First-principles data

We ran rSCAN on a Nb_Ta center in a sheet of tantalum(IV) sulfide (Nb doping level: 25%) (remark: doubtful) and found that its E_vac − EF is 5.33 eV.
When normal spinel magnesium orthostannate in Fd-3m is calculated with DFT-PBEsol, the G_VRH is 66.70 GPa, the E_VRH is 174.5 GPa, the single-crystal elastic constant C11 is 202.6 GPa, the single-crystal elastic constant C12 is 126.5 GPa, the single-crystal elastic constant C44 is 97.05 GPa and the polycrystalline Poisson's ratio ν (Hill average) is 0.308.
We ran rigid-ion Morse (force field) on the (11-20) surface of ilmenite-type MgSnO3 in R-3 (7.9 Å film) and found that its specific surface energy is 1.92 J m-2.
We ran AM05 on TaNb2CN2 in Immm and found that its density of states within about 0.2 eV of the Fermi energy is 0.443 states/eV per atom.
When a Pb3SeTe2(10-10) slab in P-3m1 (11.6 Å thin film) is calculated with DFT (LDA) (remark: doubtful: it includes the strain energy of another functional's geometry), the specific surface energy is 0.51 J m-2.
We ran DFT-HSE06 on a 2D form of rhombohedral antimony(III) selenide in R-3m (2-layer slab) (remark: doubtful: the step to a band edge, which was taken from another method's bands, may not hold here) and found that its ionization potential is 5.35 eV. Experimentally, Sb2Se3 (orthorhombic, Pbnm setting, Pnma) has an ionisation energy of 5.13 eV ((100) face, XPS valence band edge and secondary electron cut-off).
We ran PBE+D3(BJ) on CuTe2Cl in P21/c and found that its average interlayer distance d is 5.287 Å.
When SnCdSeTe in R3m is calculated with DFT-PBE (remark: doubtful), the density of states within about 0.2 eV of the Fermi energy is 0.138 states/eV per atom.
We ran DFT (LDA) on 3R-WS2 in R3m and found that its V/N is 17.1 Å³/atom. In experiments on it, the volume is 17.74 Å³/atom (diffraction).
We ran DFT (LDA) on ScInN2 in Pm and found that its calculated widest DOS gap near the Fermi level EF is 0.748 eV and its calculated highest occupied to lowest unoccupied eigenvalue gap is 0.748 eV.
When the (010) surface of Y2Sc3N5 in Immm (4.7 Å film) is calculated with MACE-MPA-0 (machine-learned potential), the specific surface energy is 0.96 J m-2.
When a 2D form of boron nitride in Fmm2 (2-layer slab) is calculated with DFT-PBE, the ionization potential is 5.76 eV.
When PtNiGe2 in Pmn21 is calculated with DFT-PBEsol, the density of states within about 0.4 eV of the Fermi energy is 0.320 states/eV per atom.
When a hafnium(IV) selenide(001) slab in P21/c (9.9 Å thin film) is calculated with HSE06@PBE, the calculated minimum direct band gap is 1.891 eV. In experiments on bulk HfSe2 (1T, P-3m1), the smallest direct gap is 2.02 eV (reflectivity).
We ran HSE06@PBE on a 2D form of SnGeSb4Te8 in C2/m (2-layer slab) and found that its calculated electronic band gap is 0.59 eV.
When a 2D form of Sb8Te3S9 is calculated with PET-OMAD-S (machine-learned potential), the alloy formation energy referenced to the corresponding Sb2Te3 and Sb2S3 sheets is 31.33 meV atom⁻¹.